Crystal, Symmetry, Case, Theory, Remark, Result, experiment
PbSrHfSnO6, Pmmm, -, MACE-MPA-0 (machine-learned potential), -, ΔEf -2.52 eV per atom, -
BaTiO3, Amm2, -1.2% biaxial strain in the (001) plane, DFT-PBEsol, -, volume per atom 12.6 A^3/atom, unstrained BaTiO3 (Amm2): volume 12.85 Å³/atom (diffraction)
δ′-NbN, P63/mmc, +2.4% biaxial strain in the (0001) plane, DFT-PBE, -, electronic density of states near the Fermi level (within about 0.2 eV) 0.241 states/eV per atom; Fermi velocity averaged over the Fermi surface 4.778 10⁵ m/s, -
magnesium cobalt oxide (MgCo2O3), P3m1, -, rigid-ion Morse (force field), not the ground state, G_VRH 31.98 GPa; polycrystalline Young's modulus (Hill) 88.06 GPa; c11 183.4 GPa; c12 95.01 GPa; c13 78.91 GPa; c33 199.7 GPa, -
Cs2YAsSe, P-6m2, +1% biaxial strain in the (0001) plane, DFT (LDA), -, volume per atom 39.9 A^3/atom, -
K2SeBr6, Fm-3m, uniaxially strained by +0.5% along [110], rSCAN, doubtful, CBM effective mass 0.36 m₀, -
tin germanide (SnGe), R3m, "(0001) biaxial strain, ε = +1%", DFT-PBEsol, -, electronic density of states near the Fermi level (within about 0.2 eV) 0.169 states/eV per atom; average in-plane stress (tensile positive) 0.922 GPa, -
InGa3Se3S, P3m1, uniaxially strained by +3% along [1-100], r2SCAN+rVV10, -, volume per atom 25.2 A^3/atom, -
BN, P-6m2, uniaxially strained by +0.5% along [11-20], rev-vdW-DF2, -, wavenumber of the lowest-lying optical phonon at the Brillouin zone centre (negative if imaginary) 49.51 1/cm, -
α-HgS, -, -, PET-MAD-S 1.6+D3(BJ) (machine-learned potential), -, G_VRH 13.85 GPa; polycrystalline Young's modulus (Hill) 35.52 GPa; c11 42.65 GPa; c12 13.53 GPa; c13 20.77 GPa; c33 53.74 GPa, "C11 35 GPa (α (cinnabar)), C12 7.02 GPa (α (cinnabar), single crystal, constant electric field), C13 8.66 GPa (cinnabar, single crystal), C33 48.6 GPa (α, 300 K)"
PrMnO2S, P4/mmm, -, DFT-PBE, -, volume per atom 14.5 A^3/atom, -
iridium cobalt silicide (IrCo3Si4), R3, uniaxially strained by -1% along [0001], SevenNet-0 (machine-learned potential), -, volume per atom 11.6 A^3/atom, -
calcium lead zirconium oxide (CaPbZr2O6), Amm2, at p = 16 GPa, RPBE, -, calculated minimum direct band gap 3.067 eV, -
Ca7La intermetallic, P-6m2, "(0001) biaxial strain, ε = -2%", DFT-PBEsol, -, volume per atom 38.4 A^3/atom, -
scandium gallium nitride (ScGaN2), P-4m2, -, PBE0, -, calculated band gap 3.71 eV, -
titanium carbide (Ti8C5), R-3m, -, DFT (r2SCAN), -, volume per atom 12.4 A^3/atom, -